Calculated properties

Q: What does PBEsol give for SrAl₂TiO₆ (P4/mmm, no. 123)?
A: The calculated minimum direct band gap is 0.897 eV.

Q: What does GW (G0W0@PBE) give for MgCdZnO₃ (Imm2, no. 44)?
A: The calculated minimum direct band gap is 1.703 eV.

Task: estimate the HSE06@PBE result for Lu₂InGaO₆ (P6̄m2, no. 187).
Answer: calculated minimum direct band gap 4.310 eV

Q: What does HSE06 give for Au₂BiScO₄ (P3̄m1, no. 164)?
A: The calculated minimum direct band gap is 2.904 eV.

Task: estimate the GW (G0W0@PBE) result for cubic perovskite strontium hafnate (under 6 GPa pressure).
Answer: calculated minimum direct band gap 5.871 eV
As measured, SrHfO3 (Pnma) has a band gap of 6.1 eV (film, spectroscopic ellipsometry).

Task: estimate the PBEsol+SOC result for a sheet of WMoS4 (+0.75% biaxial strain in its plane).
Answer: calculated minimum direct band gap 1.591 eV

Q: What does HSE06@PBE give for In₂GaAlO₆ (P6̄m2, no. 187) (ε_[0001] = +2%, uniaxial)?
A: The calculated minimum direct band gap is 3.405 eV.

Task: estimate the PBE+D3(BJ) result for ordered W₀.₅Mo₀.₅O₂ (P6̄m2, no. 187) (ε_[11̄00] = -0.5%, uniaxial).
Answer: calculated minimum direct band gap 1.245 eV

Q: What does PBE give for scandium niobate (P4̄m2, no. 115) (under 9 GPa pressure)?
A: The calculated minimum direct band gap is 2.304 eV.
When ScNbO4 (monoclinic wolframite-type, P2/c) at ambient pressure is measured, the band gap is 4.8 eV (powder, UV-vis diffuse reflectance).

Q: What does PBEsol give for CsBMo₂O₈ (P3̄m1, no. 164)?
A: The calculated minimum direct band gap is 3.465 eV.

Task: estimate the PBEsol result for ordered ZnS₀.₅Se₀.₅ (P3m1, no. 156) (ε_biax = +1% in the (112̄0) plane).
Answer: calculated minimum direct band gap 1.286 eV

Q: What does HSE06 give for platinum diphosphide (Pa3̄, no. 205) (lattice fixed to that of PtAs₂)?
A: The calculated minimum direct band gap is 1.583 eV.

Q: What does PBE0 give for InScO3 (P63/mmc) (on the lattice of InGaO3)?
A: The calculated minimum direct band gap is 5.105 eV.

Task: estimate the PBEsol result for potassium hexabromotellurate (Fm3̄m, no. 225) (under 2 GPa pressure).
Answer: calculated minimum direct band gap 2.026 eV

Task: estimate the PBE result for AgSbS2 (R3m).
Answer: calculated minimum direct band gap 1.042 eV
Experimentally, AgSbS2 (miargyrite, monoclinic, Cc) has a band gap of 1.72 eV (powder, diffuse reflectance spectroscopy).

Task: estimate the PBE+D3(BJ) result for MgSnO2 (P4mm) (at 2 GPa).
Answer: calculated minimum direct band gap 1.790 eV